Simulation summary

Within DFT-r2SCAN, tetragonal PaLiN2 (#141) is found to have a mass per unit volume of 7.93 g/cm³, an energy relative to the most stable decomposition products of -168 meV atom⁻¹ and a cohesive energy of 5.99 eV atom⁻¹. Within DFT-r2SCAN, ZrCl3 (C2/m) is found to have an ε_inf of 4.38. tetragonal Cd4RbP3 (#123) (temperature: 300) was studied in Boltzmann equation in PET-MAD, on a structure that the potential relaxed and DFT didn't, where its direction-averaged lattice thermal conductivity at 300 K from the phonon BTE with a machine-learning interatomic potential equals 1.14 W/mK, its maximum directional lattice thermal conductivity κ_lat at T = 300 K (BTE with MLIP force constants) equals 1.44 W/mK, its LTC in the most thermally resistive direction at 300 K from the phonon Boltzmann equation with MLIP force constants equals 0.55 W/mK, its max/min LTC anisotropy at 300 K (MLIP-BTE) equals 2.61, its directionally averaged lattice thermal conductivity κL of the isotopically pure crystal at 300 K from the phonon BTE with an ML potential equals 1.15 W/mK and its mean ratio of phonon linewidth to phonon frequency at 300 K from the Boltzmann equation with MLIP force constants equals 6.0 %. tetragonal HgCs2I4 (#139) was studied in DFT-r2SCAN, where its volume per atom equals 49.6 Å³/atom. In experiments on HgCs2I4 (P21), the volume is 50.80 Å³/atom (diffraction).